RuCuAl2 [P4/mmm], Ga substituting for Al, 1 in 16 / PBEsol / cell length a 3.042 Å / lattice parameter c 5.642 Å / ⟨d_NN⟩ (dopant site, 14-fold coordination) 2.748 Å / change in average atomic volume 0.058 %
AlGa₂As₃ [I-4m2], neutral gallium vacancy, 54-atom cell / PBE (remark: doubtful: the moment doesn't fit the electron count, so bands are partly filled on this k-mesh) / calculated widest band gap in the vicinity of the Fermi level 0.427 eV / calculated E_LUMO − E_HOMO 0.000 eV
Sc₂AlN₃ [C2/m], neutral nitrogen vacancy (next to 6 Sc), 36-atom cell / LDA / average nearest-neighbor outward relaxation at the defect site 0.059 Å / greatest distance moved by any host atom 0.065 Å
KNa₃In₄Te₈ [P422] / PBEsol+D3(BJ) (remark: doubtful: it includes the strain energy of another functional's geometry) / E_form -0.58 eV/atom
NiAs-type platinum monobismuthide(11-20), 8.7 Å film / LDA / density of electronic states g(E) within roughly 0.2 eV on either side of the Fermi level 0.542 states/eV per atom
LaSbTe [P4/nmm] / PBE / cell length a 4.423 Å / lattice parameter c 9.643 Å / crystallographic density D_x 6.834 g/cc / mean nearest-neighbor separation 3.214 Å / shortest interatomic distance d_min 3.128 Å; vs experiment: a = 4.44 Å
TaW₃Ag(010) [Cm], 4.6 Å film / PET-OMAD-S (machine-learned potential) / surface energy 2.47 J/m²
TaWN₂(100) [Imm2], 4.4 Å film / vdW-DF / density of electronic states g(E) within roughly 0.2 eV on either side of the Fermi level 0.837 states/eV per atom
Ge₄S₂SeTe, neutral germanium-on-tellurium antisite in a sheet, 32-atom cell / WC / work function 4.46 eV
LaRu₃GeSi [P-6c2], arsenic atom occupying a germanium lattice site, 16.7% As / r²SCAN / density of electronic states g(E) within roughly 0.4 eV on either side of the Fermi level 0.749 states/eV per atom
Ni6AuCu2Sn3 [P-3m1], (10-10) surface, 7.3 Å film / PBEsol / work function 4.72 eV
palladium ditelluride [P-3m1] / RPBE (remark: doubtful: it includes the strain energy of another functional's geometry) / E_form -0.29 eV/atom; vs experiment: formation enthalpy = -75.75 kJ/mol (298.15 K, solution calorimetry)